{"compound": "cubic Co", "space_group": "No. 225", "system": "Re(Co) center, 1/27 substitution", "method": "GGA-PBEsol", "density of states within about 0.4 eV of the Fermi energy [states/eV per atom]": 1.235, "spin polarization P close to the Fermi level [%]": -48.52, "total magnetic moment per cell [μ_B]": 38.16, "max. atomic spin moment m_s [μ_B]": 1.690}
{"compound": "monoclinic La4B2O4N", "space_group": "No. 8", "method": "SevenNet-l3i5 (machine-learned potential)", "shear sound speed (polycrystalline) [km s⁻¹]": 2.603, "Debye characteristic temperature from elastic data [K]": 355.5}
{"compound": "tetragonal PtCo", "space_group": "No. 141", "method": "GGA-PBEsol", "formation energy per atom [eV atom⁻¹]": -0.04, "experimental value": "PtCo (P4/mmm): formation enthalpy = -25 kJ/mol, or -0.13 eV/atom (thermochemical compilation)"}
{"compound": "Ca2IrPd3Ga4", "space_group": "C222", "system": "Cd substituting for Ga (site 1 of 3), 1 in 12", "method": "MACE-MPA-0 (machine-learned potential)", "substitution energy [eV]": 0.59}
{"compound": "rhombohedral GaAgTe2", "space_group": "No. 160", "system": "neutral V(Te) center (next to 1 Ag and 3 Ga), simulation box of 28 atoms", "method": "r2SCAN+SOC", "density of states within about 0.4 eV of the Fermi energy [states/eV per atom]": 0.414}
{"compound": "monoclinic BaSbAsP", "space_group": "No. 5", "method": "HSEsol", "density of states within about 0.4 eV of the Fermi energy [states/eV per atom]": 0.040}
{"compound": "rhombohedral SnCdNa2Cl6", "space_group": "No. 146", "system": "neutral Cl(i) center, 40-atom supercell, elemental reference states", "method": "PET-MAD-S 1.6 (machine-learned potential)", "ΔE_f [eV]": 0.19}
{"compound": "monoclinic CuPd6As", "space_group": "No. 12", "method": "HSEsol", "density of states within about 0.4 eV of the Fermi energy [states/eV per atom]": 0.400}